Computed values

| crystal | symmetry | case | functional | magnetic moment per atom [μB per atom] | lab value |
|---|---|---|---|---|---|
| orthorhombic Fe7WNi2 | Amm2, No. 38 | - | WC | 1.54 | - |
| TaVSn2S8 | - | sheet | DFT-PBEsol | 0.11 | - |
| CrTaO4 | Cmmm | (010) surface, 6.6 Å film | DFT-PBE | 0.50 | - |
| cubic CsRbMnHgF6 | F-43m, No. 216 | - | DFT-r2SCAN | 0.30 | - |
| hexagonal Fe2P | P-62m, No. 189 | - | DFT-PBE | 0.99 | saturation moment per atom 0.9567 μB (hexagonal Fe2P type, magnetisation) |
| FePd | P-6m2 | (11-20) surface, 5.4 Å film | DFT-PBE | 1.68 | - |
| monoclinic CoCu | C2/m, No. 12 | - | DFT-PBEsol | 0.77 | - |
| L10 NiPt | P4/mmm | - | DFT-PBEsol | 0.53 | NiPt (disordered, Fm-3m): saturation moment per atom 0.25 μB (disordered, vibrating sample magnetometer) |
| orthorhombic IrNi2Au | Pmmm, No. 47 | (110)-oriented surface, 8.7 Å thick film | DFT-PBEsol | 0.33 | - |
| D03 Fe3Si | - | - | DFT-PBEsol | 1.27 | saturation moment per atom 1.27 μB (D0_3, 6.5 K, bulk, prepared at 800 C) |
| hcp Ni | - | (0001)-oriented surface, 4.0 Å thick film | vdW-DF-C09 | 0.69 | - |
| H2CuSO5 | P-1 | - | r2SCAN+rVV10 | 0.11 | - |
| orthorhombic IrCo3 | Cmc21, No. 36 | - | DFT-PBE | 1.32 | - |
| tetragonal K2MgNiF6 | P4/mmm, No. 123 | - | DFT-PBEsol | 0.20 | - |
| NiFe | R-3m | (11-20) surface, 4.9 Å film | DFT-PBEsol | 1.73 | - |
| hexagonal MnBi | P63/mmc, No. 194 | (11-20)-oriented surface, 8.4 Å thick film | DFT (LDA) | 1.70 | - |